Simulation summary

Crystal & Symmetry & Case & experiment & Theory & Remark & Volume per atom [A^3/atom] \\
\hline
Sn$_3$S$_2$Te & P$\bar{3}$m1, No. 164 & - & - & DFT-r2SCAN & - & 27 \\
Ge$_2$TeS$_3$ & C2, No. 5 & - & - & AM05 & - & 28 \\
K$_2$MgCoH$_6$ & P$\bar{3}$m1, No. 164 & at 7.5 gigapascals & - & DFT-r2SCAN & - & 11 \\
Pt2Mo-type VNi2 & Immm & +1.2% biaxial strain in the (001) plane & unstrained VNi2 (Immm): volume = 11.57 Å³/atom (diffraction) & DFT-r2SCAN & - & 11 \\
C4H5N3O5 & P-1 & -1.2% biaxial strain in the (001) plane & unstrained C4H5N3O5 (P-1): volume = 9.84 Å³/atom (170 K, diffraction) & r²SCAN+D3(BJ) & - & 9 \\
VMnNi$_2$ & I4/mmm, No. 139 & - & - & r²SCAN+rVV10 & doubtful & 12 \\
L10 CoPt & - & -1.5% (001) biaxial strain & unstrained CoPt (P4/mmm): volume = 13.34 Å³/atom (diffraction) & DFT-r2SCAN & - & 13 \\
Ir$_3$Co$_4$Pt & P4mm, No. 99 & - & - & DFT-PBEsol & - & 12 \\
KF$_2$H & R$\bar{3}$m, No. 166 & - & KF2H (I4/mcm): volume = 13.68 Å³/atom (diffraction) & r²SCAN+rVV10 & - & 17 \\
YPtAlGe & Cmcm, No. 63 & -1.5% (001) biaxial strain & - & PET-OMAD-S (machine-learned potential) & - & 19 \\
MoRuIrO6 & P-3m1 & at 2 GPa & - & DFT-r2SCAN & - & 10 \\
Pb$_7$SSe$_5$Te & R3m, No. 160 & - & - & DFT-PBEsol & - & 29 \\
L12 TaCo3 & Pm-3m & -3% uniaxial strain along [111] & unstrained TaCo3 (Pm-3m): volume = 12.36 Å³/atom (diffraction) & rMS-RPBEl & - & 11 \\
Mg5 S1 Se1 Te3 & R3m & - & - & DFT-HSE06 & - & 30 \\
AgLaO$_2$ & R$\bar{3}$m, No. 166 & - & - & DFT-PBEsol & - & 19 \\
PdFe$_2$Te$_4$ & C2/m, No. 12 & - & - & DFT-r2SCAN & doubtful & 23 \\
Cu$_2$ZnSnS$_4$ & I$\bar{4}$, No. 82 & - & volume = 20.02 Å³/atom (293 K, diffraction) & DFT-PBEsol & - & 19 \\
Pt$_6$InAl & P4/mmm, No. 123 & - & - & r²SCAN-L & - & 16 \\
Cl & Pbca & at 4 GPa & Cl (Cmce) at ambient pressure: volume = 29.12 Å³/atom (160 K, diffraction) & rVV10 & doubtful: it relaxed to a cell whose proportions differ from the given one's by over 8% & 22 \\
CrCl$_2$ & P2$_1$, No. 4 & - & CrCl2 (Pnnm): volume = 23.00 Å³/atom (diffraction) & r²SCAN+rVV10 & - & 22 \\
SrSnS$_3$ & Pm$\bar{3}$m, No. 221 & - & - & TM & - & 25 \\
NpOI & P4/nmm & - & volume = 25.14 Å³/atom (diffraction) & HSE06+D3(BJ) & - & 23 \\
CrMn$_2$Co & Fm$\bar{3}$m, No. 225 & - & - & DFT-r2SCAN & doubtful & 13 \\
TlPbGeO$_3$F & P$\bar{6}$m2, No. 187 & at 15 gigapascals & - & PET-OMAD-S (machine-learned potential) & - & 16 \\
CoPtAuAgSn$_4$ & Cm, No. 8 & - & - & PET-OMat-S (machine-learned potential) & - & 21 \\
Ba$_3$RuFe$_2$S$_9$ & P$\bar{3}$m1, No. 164 & - & - & DFT-PBEsol & - & 20 \\
Pb$_4$Sn$_4$SeTe$_7$ & R3m, No. 160 & at 3 gigapascals & - & MACE-MPA-0 (machine-learned potential) & - & 31 \\
RbSbV$_2$O$_6$ & I$\bar{4}$2m, No. 121 & at 6 gigapascals & - & DFT-PBEsol & doubtful & 11 \\
Mg$_2$Ge$_2$NSb$_3$ & C2, No. 5 & - & - & DFT-HSE06 & - & 25 \\
Ga$_3$BP$_4$ & I$\bar{4}$2m, No. 121 & Fmm2 configuration & - & GFN1-xTB (tight binding) & - & 20 \\
YScC3N6 & Cm & - & - & PET-OMAD-S (machine-learned potential) & - & 12 \\
Co$_2$AgGe$_4$ & R$\bar{3}$m, No. 166 & - & - & DFT-PBEsol & - & 15 \\